Calculated properties

| Crystal | Space group | Case | Theory | Remark | Result | experiment |
|---|---|---|---|---|---|---|
| NbO2 | I41/a | - | DFT (PBEsol) | - | formation energy from the elements -2.65 eV per atom | NbO2 (α, I41/a): formation enthalpy = -795.3 kJ/mol, or -2.748 eV/atom (298 K) |
| MoW2Si6 | Fmmm | under uniaxial strain of +1.5% in the [001] direction | MACE-MPA-0 (machine-learned potential) | - | volume per atom 13.7 Å³ per atom | - |
| TaGe | P63/mmc | - | DFT (PBEsol) | - | average DOS within approximately ±0.2 eV of the Fermi level 0.485 states/eV per atom | - |
| ZrSi2O6 | C2 | under uniaxial strain of +3.6% in the [010] direction | PBE0@PBE | - | calculated minimum direct band gap 7.907 eV | - |
| ordered Zr0.2Ti0.8N | R-3m | - | r²SCAN+SOC | doubtful: it includes the strain energy of another functional's geometry | formation energy from the elements -1.91 eV per atom | - |
| HfGeSi4N8 | R3m | (10-10) plane strained biaxially by -3%, remaining dimensions unchanged | PBE0@PBE | - | calculated minimum direct band gap 3.492 eV | - |
| ordered In0.125Ga0.875Se0.875S0.125 | P3m1 | under uniaxial strain of -1% in the [11-20] direction | SevenNet-0+D3(BJ) (machine-learned potential) | - | volume per atom 24.9 Å³ per atom | - |
| NaSbS2 | R-3m | - | DFT (PBEsol) | - | D_calc 3.881 g/cm^3; mean nearest-neighbor separation 2.784 Å; a 3.928 Å; unit cell dimension c 20.07 Å; mean distance between the antimony site and the 6 closest atoms 2.749 Å | NaSbS2 (β, NaCl type, high-temperature modification, Fm-3m): density = 3.54 g/cm³ (directly measured, not X-ray density) |
| Sn3SiGe4 | P-43m | +2.4% biaxial strain in the (001) plane, other dimensions held | LAK | - | average DOS within approximately ±0.2 eV of the Fermi level 0.006 states/eV per atom | - |
| FePtNi2 | R-3m | -0.5% uniaxial strain along [0001] | EAM (force field) | - | volume per atom 11.9 Å³ per atom | - |
| CrPtO2 | R-3m | - | DFT (PBE) | not the ground state | net spin moment 0.74 μB per atom | - |
| delafossite AlCuO2 | R-3m | - | DFT (PBE) | - | volume per atom 10.3 Å³ per atom | volume = 10.04 Å³/atom (diffraction) |